| Crystal | Symmetry | Method | Remark | Mean atomic volume [Å³/atom] | measured |
|---|---|---|---|---|---|
| Ta-Cr-Fe-Ir compound TaCrFe₂Ir₁₂ | Pmm2, No. 25 | GGA-PBEsol | not the ground state | 14 | - |
| NaGeBiTe₃ | Cm, No. 8 | PET-MAD-S 1.6 (machine-learned potential) | - | 31 | - |
| tetragonal CsAuBr3 perovskite | I4/mmm | PET-MAD-S 1.6 (machine-learned potential) | - | 35 | - |
| pilsenite (Bi₄Te₃) | R3̄m, No. 166 | GGA-PBEsol | - | 34 | volume = 34.22 Å³/atom (diffraction) |
| Ag-Cu compound AgCu₅ | Amm2, No. 38 | GGA-PBEsol | - | 12 | - |
| In2GaS4 | P21/m | rev-vdW-DF2 | - | 21 | - |
| KTlLiRhF₆ | F4̄3m, No. 216 | r²SCAN | - | 13 | - |
| TaNbAu4 | Cmmm | r2SCAN+SOC | - | 17 | - |
| D1a TiCu₄ | - | MACE-MPA-0 (machine-learned potential) | - | 13 | - |
| RbO2F2 | C2/m | GGA-PBEsol | - | 20 | - |
| Sc-Mn-Ni compound Sc₂MnNi₃ | P6₃/mmc, No. 194 | MACE-MPA-0 (machine-learned potential) | - | 14 | - |
| Rh-Pt-Cu-Ni compound RhPt₂Cu₂Ni₃ | C2/m, No. 12 | vdW-DF3-opt1 | - | 12 | - |